Simulation summary

Q: What does DFT (PBE) give for cubic DyFe4P12 (Im-3)?
A: The lattice parameter a is 7.777 Å.
In the lab, DyFe4P12 (Im-3) shows a = 7.789 Å (filled skutterudite).

Q: What does DFT (PBE) give for tetragonal HfVO4 (P-42_1m) (under biaxial strain of +2% in the (001) plane)?
A: The electronic DOS in a window of about ±0.4 eV centered on the Fermi energy is 0.372 states/eV per atom, the spin polarization ratio near the Fermi energy is 97.66 % and the maximum local spin moment is 1.014 μB.

Task: estimate the DFT-LDA result for Na2Pb2Cl3I3 (P-4m2) (at 0.5 GPa).
Answer: mean atomic volume 37.6 A^3/atom

Q: What does DFT (PBE) give for rhombohedral ScGaAl2O6 (R3)?
A: The mean atomic volume is 9.9 A^3/atom.

Q: What does DFT-LDA give for TiSiO4 (Cmmm)?
A: The density is 4.340 g/cc, the mean nearest-neighbour (NN) spacing is 1.813 Å, the lattice parameter a is 6.194 Å, the b-axis length is 6.242 Å, the c-axis lattice parameter is 2.770 Å and the Ti-site bond length averaged over the 6 nearest neighbours is 1.926 Å.

Task: estimate the r²SCAN+rVV10 result for tetragonal SnZnO2 (P4mm) (remark: doubtful: it includes the strain energy of another functional's geometry).
Answer: heat of formation -1.32 eV/atom

Q: What does rev-vdW-DF2 give for alpha-selenium monobromide (2 GPa)?
A: The lattice parameter a is 16.07 Å, the b-axis length is 6.336 Å, the c-axis lattice parameter is 4.009 Å, the density is 5.171 g/cc, the mean nearest-neighbour (NN) spacing is 2.495 Å and the shortest Br–X distance (X in the first shell) is 2.526 Å.
Measurements on SeBr (Aea2) find a = 14.069, b = 6.744, c = 5.309 Å (diffraction, on the paper's own axes).

Q: What does DFT (PBEsol) give for CaLa2NbO6 (P21/c)?
A: The heat of formation is -3.20 eV/atom.

Task: estimate the MACE-MPA-0+D3(BJ) (machine-learned potential) result for KLaHf2O6 (Pmm2).
Answer: heat of formation -3.54 eV/atom

Q: What does DFT (PBEsol) give for Cd2Al3InSe8 (C2)?
A: The density is 4.820 g/cc, the mean nearest-neighbour (NN) spacing is 2.454 Å, the lattice parameter a is 8.109 Å, the b-axis length is 11.02 Å, the c-axis lattice parameter is 8.115 Å and the interaxial angle β in the conventional cell is 90.02 degrees.

Task: estimate the r²SCAN+D3(BJ) result for trigonal InB5N5P (P3m1).
Answer: mean atomic volume 10.4 A^3/atom

Task: estimate the DFT (PBEsol) result for rhombohedral TiCrC2 (R-3m) (under biaxial strain of -0.75% in the (11-20) plane).
Answer: c-axis lattice parameter 14.32 Å, density 5.813 g/cc, mean nearest-neighbour (NN) spacing 2.041 Å, shortest C–X distance (X in the first shell) 2.022 Å, maximum first-shell C–neighbour separation r_max 2.110 Å and ε_⊥ (normal to the (11-20) plane) 0.472 %

Task: estimate the HSE06@PBE result for β-gallium(II) sulfide (under biaxial strain of -1% in the (0001) plane).
Answer: computed minimum direct band gap 2.709 eV
When unstrained GaS (hexagonal layered, P63/mmc) is measured, the smallest direct gap is 3.1 eV.

Q: What does PET-OMAD-S (machine-learned potential) give for Zr3Ni3Sb4 (I-43d)?
A: The mean atomic volume is 18.3 A^3/atom.
When it is measured, the volume is 18.60 Å³/atom (295 K, diffraction).

Task: estimate the r2SCAN meta-GGA result for WMoSe4 (P-6m2) (remark: doubtful: it includes the strain energy of another functional's geometry).
Answer: heat of formation -0.67 eV/atom

Q: What does PET-MAD-S 1.6 (machine-learned potential) give for trigonal ordered HgSe0.5Te0.5 (P3m1)?
A: The heat of formation is -0.22 eV/atom.

Q: What does DFT (PBEsol) give for GeSi7 (C2/m) (-0.75% biaxial strain in the (010) plane)?
A: The mean atomic volume is 20.2 A^3/atom.

Task: estimate the DFT (PBE) result for orthorhombic lithium hydrosulfide (Ama2).
Answer: mean atomic volume 16.0 A^3/atom
Measurements on it find a volume of 15.90 Å³/atom (diffraction).

Task: estimate the r2SCAN meta-GGA result for rhombohedral ordered Hf0.5Zr0.5O2 (R-3m) (4.5 GPa) (remark: without LO-TO splitting).
Answer: highest-frequency Γ mode without LO–TO splitting 613 cm^-1

Q: What does HSEsol give for a two-dimensional structure of ordered Sn0.5Ge0.5O (-1.2% uniaxial strain along the shortest lattice vector)?
A: The ionization potential is 6.17 eV.

Q: What does SCAN give for trigonal LiAgGa2Si2 (P-3m1)?
A: The computed band gap E_g is 0.00 eV.

Q: What does r2SCAN meta-GGA give for trigonal ZrTiNbN3 (P3m1) (under +5.4% shear between [11-20] and [0001])?
A: The electronic DOS in a window of about ±0.2 eV centered on the Fermi energy is 0.386 states/eV per atom.

Task: estimate the DFT (PBEsol) result for hexagonal FeCrGe (P6_3/mmc).
Answer: total magnetic moment per atom 1.34 μB per atom

Q: What does DFT (PBEsol) give for a two-dimensional structure of Nb2MoReSeS7 (isotropic in-plane strain of -1.5%) (remark: doubtful)?
A: The work function Φ is 5.42 eV.